{"formula": "TiSn2Se6", "sg": "P-3m1, no. 164", "xc": "PBE+D3(BJ)", "calculated electronic gap between occupied and empty levels [eV]": 0.000}
{"formula": "yttrium fluoride (10-10) surface", "sg": "P-3m1, no. 164", "case": "17.0 Å thin film", "xc": "rSCAN", "ionization potential (IP) [eV]": 9.5}
{"formula": "2H-silicon carbide", "sg": "P6_3mc, no. 186", "case": "Bi_Si center, 1 out of 18", "xc": "PBE", "remark": "doubtful: the moment doesn't fit the electron count, so bands are partly filled on this k-mesh", "M_tot per cell [μB]": 0.555, "highest spin moment of any atom [μB]": 0.055}
{"formula": "V2MnCoSb2 (11-20) surface", "sg": "R3m, no. 160", "case": "8.3 Å thin film", "xc": "r2SCAN", "remark": "doubtful", "EA [eV]": 4.2}
{"formula": "wurtzite gallium antimonide (10-10) surface", "case": "15.2 Å thin film", "xc": "MACE-MPA-0+D3(BJ) (machine-learned potential)", "surface energy σ [J/m2]": 0.6}
{"formula": "MgSc4CdAl2", "sg": "R-3m", "case": "Ag substituting for Mg, 1 in 4", "xc": "r2SCAN", "energy of substitution [eV]": -0.2}
{"formula": "rhombohedral bismuth", "sg": "R-3m, no. 166", "xc": "PBE", "volume per atom [Å³/atom]": 37, "experiment": "volume = 35.38 Å³/atom (diffraction)"}
{"formula": "tetragonal lanthanum vanadate (1 1 0) surface", "case": "7.9 Å thin film", "xc": "HSE06", "EA [eV]": 3.7}
{"formula": "lanthanum lutetium oxide (1 0 0) surface", "sg": "P2_1/m, no. 11", "case": "11.9 Å thin film", "xc": "PBE+D4", "calculated minimum direct band gap [eV]": 3.361, "experiment": "LaLuO3 (Pnma): optical gap = 5.6 eV (at an unstated temperature, on a single crystal)"}
{"formula": "CoNi3Si8", "sg": "P4/mmm, no. 123", "case": "neutral v_Ni center (site 1 of 2), 48-site supercell, all Δμ = 0 relative to the elemental phases", "xc": "PBE", "remark": "doubtful: it includes the strain energy of another functional's geometry", "energy of formation [eV]": 2.1}
{"formula": "BaNi2P2 (1 0 1) surface", "sg": "I4/mmm, no. 139", "case": "3.8 Å thin film", "xc": "WC", "remark": "doubtful: it includes the strain energy of another functional's geometry", "surface energy σ [J/m2]": 1.0}
{"formula": "Ta3NbC4", "sg": "C2/m, no. 12", "xc": "r2SCAN", "ΔEf [eV atom⁻¹]": -0.7}
{"formula": "LaSO (1 1 0) surface", "sg": "Cmce, no. 64", "case": "8.0 Å thin film", "xc": "PBEsol", "EA [eV]": 1.7}
{"formula": "Mg3Cd2BeZn2S8", "sg": "Cmm2, no. 35", "xc": "PBEsol", "ΔEf [eV atom⁻¹]": -1.0}
{"formula": "gallium(II) sulfide", "case": "neutral S_Ga center in a sheet, supercell size: 36 atoms", "xc": "HSE06@PBE", "remark": "doubtful", "ionization potential (IP) [eV]": 6.3}
{"formula": "TiTaSi2", "sg": "Immm", "case": "(010) surface, 9.1 Å film", "xc": "PBE", "vacuum work function [eV]": 3.9}
{"formula": "In4GaPAs4", "sg": "Imm2", "case": "(010) surface, 6.3 Å film", "xc": "PBEsol", "surface energy σ [J/m2]": 0.6}
{"formula": "chalcopyrite copper aluminum disulfide (1 1 0) surface", "sg": "I-42d, no. 122", "case": "9.4 Å thin film", "xc": "PET-MAD-S 1.6+D3(BJ) (machine-learned potential)", "surface energy σ [J/m2]": 0.8}
{"formula": "ZnPb", "sg": "Pm-3m", "case": "(110) surface, 10.4 Å film", "xc": "PBE", "N(E) within ~0.2 eV of EF [states/eV per atom]": 0.447}
{"formula": "HgTe", "sg": "F-43m", "case": "(110) surface, 9.2 Å film", "xc": "PBE", "calculated minimum direct band gap [eV]": 0.633, "experiment": "bulk HgTe (zincblende, F-43m): band gap = 0.0 eV (298 K, zero-gap, direct)"}
{"formula": "B27 titanium monosilicide (1 0 0) surface", "case": "6.5 Å thin film", "xc": "PBEsol", "remark": "doubtful", "N(E) within ~0.2 eV of EF [states/eV per atom]": 0.559}
{"formula": "niobium diselenide", "sg": "P6_3/mmc, no. 194", "xc": "PBE", "N(E) within ~0.2 eV of EF [states/eV per atom]": 0.858}
{"formula": "SnWS2TeSe", "sg": "P3m1", "case": "neutral Te-on-Se antisite, 24-atom cell, from the pure elements", "xc": "rev-vdW-DF2", "remark": "doubtful: it includes the strain energy of another functional's geometry", "energy of formation [eV]": 0.4}
{"formula": "Sc2Se2Te", "case": "neutral v_Te center in a sheet, supercell size: 35 atoms", "xc": "PBEsol", "remark": "doubtful: the moment doesn't fit the electron count, so bands are partly filled on this k-mesh", "M_tot per cell [μB]": 1.232, "highest spin moment of any atom [μB]": 0.142}
{"formula": "CuZnSe2", "sg": "R3m, no. 160", "xc": "PBE", "elastic tensor component C13 [GPa]": 39.44, "elastic tensor component C33 [GPa]": 90.05, "elastic tensor component C44 [GPa]": 12.96, "νH": 0.364, "isotropic aggregate VP [km/s]": 3.861, "transverse acoustic velocity vT in polycrystalline form [km/s]": 1.783}
{"formula": "Cd3MgZn2S4Se2", "sg": "P3m1, no. 156", "xc": "SevenNet-0 (machine-learned potential)", "arithmetic mean of the Voigt and Reuss shear moduli [GPa]": 16.59, "Hill Young's modulus EH [GPa]": 45.04, "elastic tensor component C11 [GPa]": 75.76, "elastic tensor component C12 [GPa]": 43.15, "elastic tensor component C13 [GPa]": 36.08, "elastic tensor component C33 [GPa]": 91.92}
{"formula": "W2MoCrN4", "sg": "Cm, no. 8", "xc": "PBEsol", "N(E) within ~0.2 eV of EF [states/eV per atom]": 0.601, "spin polarization near EF [%]": 16.16, "highest spin moment of any atom [μB]": 1.078}
{"formula": "HfZrSe4", "sg": "P-3m1, no. 164", "case": "Cl_Se center (site 4 of 4), 1 out of 24", "xc": "PET-OMat-S+D3(BJ) (machine-learned potential)", "energy of substitution [eV]": -0.8}
{"formula": "Sn2Si2Ge3C (0 1 0) surface", "sg": "Cm, no. 8", "case": "3.9 Å thin film", "xc": "PBE", "vacuum work function [eV]": 4.5}
{"formula": "Be2AlGa3O8", "sg": "Pm, no. 6", "xc": "PBE", "CBM effective mass [m₀]": 0.38}
{"formula": "RhSn", "sg": "P213", "case": "(001) surface, 5.1 Å film", "xc": "r2SCAN", "surface energy σ [J/m2]": 1.0}
{"formula": "molybdenum mononitride", "sg": "P6_3/mmc, no. 194", "xc": "WC", "N(E) within ~0.4 eV of EF [states/eV per atom]": 0.419}